Task: estimate the HSE result for AlCdInO4 [R3m].
Answer: calculated electronic band gap 2.66 eV

Q: What does WC give for GeHfO<sub>3</sub> [No. 221] (pressure: 3 GPa)?
A: The calculated minimum direct energy gap is 1.811 eV.

Task: estimate the PET-MAD-S 1.6 (machine-learned potential) result for CsCl-type NiAl ((110)-plane biaxial strain: +1.6%, cell clamped out of plane) (remark: without LO-TO splitting).
Answer: maximum zone-center phonon frequency (no LO-TO splitting) 295 cm-1

Task: estimate the rigid-ion Morse (force field) result for Zr<sub>2</sub>TiSiO<sub>8</sub> [No. 65].
Answer: cell volume per atom 11.0 A^3/atom

Q: What does MACE-MPA-0 (machine-learned potential) give for In<sub>2</sub>GaN<sub>3</sub> [No. 8]?
A: The cell volume per atom is 14.5 A^3/atom.

Task: estimate the GGA-PBE result for AuCuSn<sub>2</sub> [No. 156].
Answer: density of electronic states g(E) within roughly 0.4 eV on either side of the Fermi level 0.351 states/eV per atom

Q: What does HSE06@PBE give for MgZnSi<sub>2</sub>O<sub>6</sub> [No. 8] (using the MgZnGe<sub>2</sub>O<sub>6</sub> cell parameters)?
A: The calculated electronic band gap is 3.52 eV.

Task: estimate the PBE+D3(BJ) result for WS<sub>3</sub> [No. 113].
Answer: calculated electronic band gap 0.64 eV

Task: estimate the DFT-LDA result for RbOH [P21/m] (-0.75% biaxial strain in the (010) plane).
Answer: reciprocal of the direction-averaged inverse hole effective mass 1.614 m0, E<sub>strain</sub> 0.427 meV atom⁻¹ and mean in-plane stress σ<sub>∥</sub> (positive = tensile) -0.430 GPa

Task: estimate the GGA-PBEsol result for B1 KF (+2% [001] uniaxial strain, lateral dimensions fixed).
Answer: m<sub>e</sub>* 0.54 m0

Task: estimate the MACE-MPA-0 (machine-learned potential) result for Hf<sub>2</sub>ZrGeO<sub>8</sub> [No. 21].
Answer: cell volume per atom 13.5 A^3/atom

Task: estimate the GGA-PBEsol result for rock-salt LaAs [Fm-3m].
Answer: cell volume per atom 28.5 A^3/atom
In experiments on it, the volume is 29.09 Å³/atom (diffraction).

Q: What does vdW-DF-C09 give for SnGeN2 [Ima2] (-0.75% biaxial strain in the (001) plane)?
A: The cell volume per atom is 14.0 A^3/atom.

Task: estimate the GGA-PBE result for TiSi2O6 [C222] (C222 order with 33% unlike pairs).
Answer: cell volume per atom 16.0 A^3/atom

Q: What does PBEsol+U give for Eu3CdO4 [Pm-3m]?
A: The density of electronic states g(E) within roughly 0.2 eV on either side of the Fermi level is 0.345 states/eV per atom, the DOS spin polarization near E<sub>F</sub> is 87.88 % and the maximum atom-resolved spin moment is 6.684 Bohr magnetons.

Q: What does r2SCAN+D4 give for MgS [No. 186] (+3% biaxial strain parallel to (0001))?
A: The m<sub>e</sub>* is 0.27 m0.

Q: What does DFT-LDA give for MnS [Cmc21] (-1.5% uniaxial strain along [100]) (remark: doubtful)?
A: The m<sub>e</sub>* is 1.32 m0.

Task: estimate the PBE+D3(BJ) result for InGa2N3 [R3].
Answer: m<sub>e</sub>* 0.10 m0

Q: What does SevenNet-0 (machine-learned potential) give for YScN2 [P4/mmm] (-1% uniaxial strain along [110])?
A: The softest optical mode frequency at q = 0 (negative if unstable) is 170.2 cm-1.

Task: estimate the HSE result for SrHfO<sub>3</sub> [No. 160].
Answer: calculated electronic band gap 5.27 eV
Measurements on SrHfO3 (cubic perovskite, Pm-3m) find a band gap of 6.1 eV.

Q: What does PET-OMat-S (machine-learned potential) give for HgCuSTe [No. 160] (remark: without LO-TO splitting)?
A: The maximum zone-center phonon frequency (no LO-TO splitting) is 309 cm-1.

Task: estimate the GGA-PBEsol result for Cd<sub>3</sub>F<sub>2</sub>Br<sub>2</sub>Cl<sub>2</sub> [No. 69] (remark: without LO-TO splitting).
Answer: maximum zone-center phonon frequency (no LO-TO splitting) 481 cm-1

Task: estimate the GGA-PBEsol result for Na<sub>2</sub>PdH<sub>2</sub> [No. 139].
Answer: formation enthalpy -0.26 eV atom⁻¹

Q: What does GGA-PBE give for zinc-blende ZnSe ((001)-plane biaxial strain: +1%, cell clamped out of plane) (remark: doubtful)?
A: The average electronic part of the relative permittivity is 7.590 and the direction-averaged n(0) is 2.755.
Measurements on unstrained ZnSe (F-43m) find an electronic permittivity of 5.8 and a refractive index of 2.61 (at 600 nm).